{"formula": "cubic elemental rhodium", "sg": "Fd3̄m, cubic", "xc": "r2SCAN", "remark": "doubtful", "average volume per atom [Å3/atom]": 15, "experiment": "Rh (Fm-3m): volume 13.75 Å³/atom (diffraction)"}
{"formula": "rhombohedral Sn₆GeC₉", "sg": "R3m, rhombohedral", "xc": "PET-MAD-S 1.6 (machine-learned potential)", "lowest ω_opt(Γ) (< 0 if imaginary) [cm-1]": -198.4}